Q: What does PET-OMAD-S (machine-learned potential) give for ordered NaMg$_{0.75}$Zn$_{0.25}$As [I$\bar{4}$2m, no. 121]?
A: The G$_{H}$ is 19.72 GPa, the Young's modulus (Voigt–Reuss–Hill average) is 49.60 GPa, the maximum zone-centre vibrational frequency of the computational cell is 332.6 cm^-1, the mixing enthalpy with respect to P4/nmm NaMgAs and P4/nmm NaZnAs is -0.272 meV atom⁻¹, the Poisson's ratio (Voigt–Reuss–Hill average) is 0.258 and the aggregate compressional wave velocity V$_{P}$ is 4.263 km s⁻¹.

Q: What does PET-OMat-S (machine-learned potential) give for zirconium vanadium tungsten carbide (ZrVWC$_{2}$) [R3m, no. 160]?
A: The G$_{H}$ is 116.1 GPa, the Young's modulus (Voigt–Reuss–Hill average) is 296.2 GPa, the elastic stiffness coefficient c$_{11}$ is 393.0 GPa, the elastic stiffness coefficient c$_{12}$ is 107.9 GPa, the elastic stiffness coefficient c$_{13}$ is 146.2 GPa and the elastic stiffness coefficient c$_{33}$ is 392.5 GPa.

Task: estimate the DFT (PBEsol) result for germanium carbide [R$\bar{3}$m, no. 166] (+2.4% uniaxial deformation along [0001]).
Answer: G$_{H}$ 128.7 GPa, Young's modulus (Voigt–Reuss–Hill average) 298.4 GPa, elastic stiffness coefficient c$_{11}$ 374.3 GPa, elastic stiffness coefficient c$_{12}$ 66.34 GPa and elastic stiffness coefficient c$_{13}$ 20.10 GPa

Q: What does DFT (PBEsol) give for rhombohedral tetraaluminium tricarbide (at a pressure of 4 GPa)?
A: The G$_{H}$ is 118.2 GPa, the Young's modulus (Voigt–Reuss–Hill average) is 291.2 GPa, the elastic stiffness coefficient c$_{11}$ is 352.6 GPa, the elastic stiffness coefficient c$_{12}$ is 135.8 GPa and the elastic stiffness coefficient c$_{13}$ is 63.56 GPa.

Task: estimate the DFT (PBEsol) result for rock-salt lithium chloride.
Answer: G$_{H}$ 23.90 GPa, Young's modulus (Voigt–Reuss–Hill average) 58.52 GPa, elastic stiffness coefficient c$_{11}$ 64.30 GPa, elastic stiffness coefficient c$_{12}$ 20.91 GPa and elastic stiffness coefficient c$_{44}$ 25.49 GPa
Experiment gives LiCl (Fm-3m) a shear modulus of 19.26 GPa (rock salt, 295 K, Hill average of single-crystal constants, ultrasonic pulse), a Young's modulus of 47.97 GPa (NaCl structure, polycrystal, 298 K, Voigt-Reuss-Hill average of single-crystal constants, from single-crystal elastic constants), a C11 of 49.4 GPa (single crystal, 300 K), a C12 of 22.8 GPa (single crystal, 300 K) and a C44 of 24.9 GPa (300 K).

Q: What does PET-OMAD-S (machine-learned potential) give for tetragonal caesium superoxide?
A: The G$_{H}$ is 6.29 GPa, the Young's modulus (Voigt–Reuss–Hill average) is 17.40 GPa, the elastic stiffness coefficient c$_{11}$ is 32.32 GPa, the elastic stiffness coefficient c$_{12}$ is 27.85 GPa, the elastic stiffness coefficient c$_{13}$ is 8.58 GPa and the elastic stiffness coefficient c$_{33}$ is 70.67 GPa.

Task: estimate the PET-OMAD-S (machine-learned potential) result for ordered Sr$_{0.5}$Ca$_{0.5}$O [P4/mmm, no. 123].
Answer: G$_{H}$ 64.37 GPa, Young's modulus (Voigt–Reuss–Hill average) 158.5 GPa, maximum zone-centre vibrational frequency of the computational cell 368.4 cm^-1, mixing enthalpy with respect to Fm$\bar{3}$m SrO and Fm$\bar{3}$m CaO 48.86 meV atom⁻¹, Poisson's ratio (Voigt–Reuss–Hill average) 0.231 and aggregate compressional wave velocity V$_{P}$ 6.516 km s⁻¹

Q: What does DFT (PBEsol) give for calcium magnesium oxide (CaMg$_{3}$O$_{4}$) [Pm$\bar{3}$m, no. 221]?
A: The G$_{H}$ is 106.1 GPa, the Young's modulus (Voigt–Reuss–Hill average) is 255.3 GPa, the maximum zone-centre vibrational frequency of the computational cell is 578.2 cm^-1, the mixing enthalpy with respect to Fm$\bar{3}$m CaO and Fm$\bar{3}$m MgO is 138.4 meV atom⁻¹, the Poisson's ratio (Voigt–Reuss–Hill average) is 0.203 and the aggregate compressional wave velocity V$_{P}$ is 9.081 km s⁻¹.

Task: estimate the DFT (PBEsol) result for Na7LiS4 [P-43m].
Answer: G$_{H}$ 17.03 GPa, Young's modulus (Voigt–Reuss–Hill average) 43.12 GPa, maximum zone-centre vibrational frequency of the computational cell 284.6 cm^-1, mixing enthalpy with respect to Fm$\bar{3}$m Li$_{2}$S and Fm$\bar{3}$m Na$_{2}$S 23.41 meV atom⁻¹, Poisson's ratio (Voigt–Reuss–Hill average) 0.266 and aggregate compressional wave velocity V$_{P}$ 5.361 km s⁻¹

Q: What does DFT (PBEsol) give for zinc-blende beryllium selenide [F$\bar{4}$3m, no. 216]?
A: The G$_{H}$ is 53.60 GPa, the Young's modulus (Voigt–Reuss–Hill average) is 131.3 GPa, the elastic stiffness coefficient c$_{11}$ is 130.7 GPa, the elastic stiffness coefficient c$_{12}$ is 53.73 GPa, the elastic stiffness coefficient c$_{44}$ is 66.93 GPa and the maximum zone-centre vibrational frequency of the computational cell is 610.1 cm^-1.

Task: estimate the DFT (PBEsol) result for Pb$_{2}$CdS$_{2}$Se [P$\bar{3}$m1, no. 164].
Answer: G$_{H}$ 25.04 GPa, Young's modulus (Voigt–Reuss–Hill average) 66.53 GPa, elastic stiffness coefficient c$_{11}$ 93.34 GPa, elastic stiffness coefficient c$_{12}$ 50.33 GPa and elastic stiffness coefficient c$_{13}$ 50.91 GPa

Q: What does DFT (PBEsol) give for ordered Ge$_{0.5}$Si$_{0.5}$C [P$\bar{4}$m2, no. 115] (-1% (100) biaxial strain)?
A: The G$_{H}$ is 170.0 GPa, the Young's modulus (Voigt–Reuss–Hill average) is 404.8 GPa, the strain energy per atom is 3.730 meV atom⁻¹, the mean in-plane stress (negative in compression) is -5.220 GPa and the Poisson's ratio (Voigt–Reuss–Hill average) is 0.191.

Q: What does PET-OMAD-S (machine-learned potential) give for Pd [Fm-3m] (at 4 GPa)?
A: The G$_{H}$ is 38.08 GPa, the Young's modulus (Voigt–Reuss–Hill average) is 108.0 GPa, the elastic stiffness coefficient c$_{11}$ is 237.3 GPa, the elastic stiffness coefficient c$_{12}$ is 209.4 GPa, the elastic stiffness coefficient c$_{44}$ is 72.52 GPa and the Poisson's ratio (Voigt–Reuss–Hill average) is 0.418.
As measured, Pd (Fm-3m) at ambient pressure has a shear modulus of 46 GPa, a Young's modulus of 113 GPa (291 K), a C11 of 234 GPa and a Poisson's ratio of 0.39 (296 K, annealed). As measured, Pd (cubic, Fm-3m) at ambient pressure has a C44 of 71.73 GPa (single crystal, 300 K). As measured, Pd (fcc, Fm-3m) at ambient pressure has a C12 of 176 GPa (298 K).

Q: What does PET-OMat-S (machine-learned potential) give for BGaP$_{2}$ [P$\bar{4}$m2, no. 115]?
A: The G$_{H}$ is 75.82 GPa, the Young's modulus (Voigt–Reuss–Hill average) is 185.1 GPa, the elastic stiffness coefficient c$_{11}$ is 214.8 GPa, the elastic stiffness coefficient c$_{12}$ is 39.45 GPa, the elastic stiffness coefficient c$_{13}$ is 69.55 GPa and the elastic stiffness coefficient c$_{33}$ is 208.7 GPa.

Task: estimate the PET-MAD-S 1.6+D3(BJ) (machine-learned potential) result for GePbC2 [P-4m2].
Answer: G$_{H}$ 85.14 GPa, Young's modulus (Voigt–Reuss–Hill average) 209.8 GPa, elastic stiffness coefficient c$_{11}$ 273.9 GPa, elastic stiffness coefficient c$_{12}$ 31.49 GPa, elastic stiffness coefficient c$_{13}$ 91.07 GPa and elastic stiffness coefficient c$_{33}$ 201.3 GPa

Q: What does DFT (PBEsol) give for zirconium silicon selenide [P4/nmm, no. 129]?
A: The G$_{H}$ is 81.60 GPa, the Young's modulus (Voigt–Reuss–Hill average) is 198.6 GPa, the elastic stiffness coefficient c$_{11}$ is 240.9 GPa, the elastic stiffness coefficient c$_{12}$ is 71.23 GPa, the elastic stiffness coefficient c$_{13}$ is 80.71 GPa and the elastic stiffness coefficient c$_{33}$ is 137.9 GPa.